DFT results

## Ca2 Mo1 O5 (C2)
DFT (PBEsol) results
remark: without LO-TO splitting
highest optical phonon frequency at Γ: 800 cm^-1

## As1 In5 N2 P2 (R3m), (0001) plane strained biaxially by +1.6%
PET-MAD-S 1.6 (machine-learned potential) results
remark: without LO-TO splitting
highest optical phonon frequency at Γ: 538 cm^-1

## MgLaAg2Zn2 (P-3m1)
hybrid DFT (HSE06) results
remark: without LO-TO splitting
highest optical phonon frequency at Γ: 199 cm^-1

## FeB-type TiSi (Pnma), ε_biax = +1% in the (001) plane, all other strains zero
hybrid DFT (HSE06) results
remark: without LO-TO splitting
highest optical phonon frequency at Γ: 455 cm^-1

## Cu1 S1 (P6_3mc), (0001) plane strained biaxially by +2.4%
PET-OMat-S (machine-learned potential) results
remark: without LO-TO splitting
highest optical phonon frequency at Γ: 301 cm^-1
experimental value: Cu1 S1 (P63/mmc): highest zone-centre phonon = 475 cm⁻¹ (film, Raman spectroscopy)

## Al1 Ga1 N1 P1 (R3m), (0001) plane strained biaxially by -0.5%
DFT (PBEsol) results
remark: without LO-TO splitting
highest optical phonon frequency at Γ: 667 cm^-1

## C3 Hf2 Mo1 (P-3m1)
PET-OMat-S (machine-learned potential) results
remark: without LO-TO splitting
highest optical phonon frequency at Γ: 645 cm^-1

## As1 Bi1 Ca2 K2 (P4mm), (001) plane strained biaxially by +1.5%
DFT (PBEsol) results
remark: without LO-TO splitting
highest optical phonon frequency at Γ: 203 cm^-1

## Ca2 In2 S5 (P-3m1), (0001) plane strained biaxially by +1.6%
HSE06+D3 results
remark: without LO-TO splitting
highest optical phonon frequency at Γ: 418 cm^-1

## α-BiFeO3, (0001) plane strained biaxially by -3%
PBEsol0 results
remark: without LO-TO splitting
highest optical phonon frequency at Γ: 735 cm^-1
experimental value: unstrained BiFeO3 (R3c): highest zone-centre phonon = 598.84 cm⁻¹ (E mode, highest Raman-active mode)

## Ag2 Cd2 In2 Se5 Te1 (P1)
PET-OMat-S (machine-learned potential) results
remark: without LO-TO splitting
highest optical phonon frequency at Γ: 205 cm^-1

## Br2 Cl4 Cs2 Te1 (I4/mmm)
HISS results
remark: without LO-TO splitting
highest optical phonon frequency at Γ: 282 cm^-1

## W2Rh (Fd-3m)
DFT (LDA) results
remark: without LO-TO splitting
highest optical phonon frequency at Γ: 277 cm^-1

## Cu2 Ga2 Se3 Te1 (C2)
DFT (PBEsol) results
remark: without LO-TO splitting
highest optical phonon frequency at Γ: 238 cm^-1

## NaRhS2 (P-3m1)
DFT (PBEsol) results
remark: without LO-TO splitting
highest optical phonon frequency at Γ: 327 cm^-1

## Mo1 Nb1 Si4 (C2/m), P = 1.5 GPa
SevenNet-l3i5 (machine-learned potential) results
remark: without LO-TO splitting
highest optical phonon frequency at Γ: 460 cm^-1